First-principles data

siderite (FeCO3) (space group R-3c) by r2SCAN+rVV10 (remark: not the ground state) => net magnetic moment μ 0.0 μ_B/atom
Ni$_3$Pd (space group R$\bar{3}$m) by vdW-DF => net magnetic moment μ 0.6 μ_B/atom; vs experimental value: Ni0.75Pd0.25 (alloy, Fm-3m): saturation moment per atom = 0.59 μB
Ru$_2$Ni$_2$Cd$_3$B$_2$ (space group P4/mmm) by PBE => net magnetic moment μ 0.0 μ_B/atom
CoNi3 (space group R-3m), +1.5% biaxial strain in the (0001) plane by r2SCAN => net magnetic moment μ 1.0 μ_B/atom; vs experimental value: unstrained Co0.25Ni0.75 (alloy, fcc, Fm-3m): saturation moment per atom = 0.876 μB (298 K)
CsNiCl$_3$ (cesium nickel chloride) (space group P6$_3$/mmc), +2.4% uniaxial strain along [0001] by PBEsol => net magnetic moment μ 0.4 μ_B/atom
W2VS4Se2, sheet by PBEsol => net magnetic moment μ 0.0 μ_B/atom
AgMoP$_2$Se$_6$ (space group C2) by r2SCAN+rVV10 => net magnetic moment μ 0.3 μ_B/atom
MnBi$_2$Te$_4$ (space group R$\bar{3}$m), +3% biaxial strain in the (0001) plane, other dimensions held by rev-vdW-DF2 => net magnetic moment μ 0.7 μ_B/atom
TiWS$_3$Te (space group P3m1) by PBE+D3(BJ) => net magnetic moment μ 0.1 μ_B/atom
HFeSe2 (space group Cmcm) by TPSS => net magnetic moment μ 0.1 μ_B/atom
KCoHf$_2$F$_{11}$ (space group C2/m) by r2SCAN => net magnetic moment μ 0.2 μ_B/atom
FeSbO$_4$ (iron antimonate) (space group F222), +2.4% biaxial strain in the (100) plane, other dimensions held by PBE => net magnetic moment μ 0.0 μ_B/atom
Sr$_4$Gd$_3$Cu$_3$ (space group P6$_3$mc) by PBE+U => net magnetic moment μ 2.4 μ_B/atom
VCrF$_6$, two-dimensional (2D) nanosheet by PBEsol => net magnetic moment μ 0.6 μ_B/atom
L12 TiCo$_3$ by AM05 => net magnetic moment μ 0.6 μ_B/atom
BaMnO$_3$ (barium manganite) (space group P6$_3$mc), +1.5% biaxial strain in the (0001) plane, other dimensions held by WC => net magnetic moment μ 0.6 μ_B/atom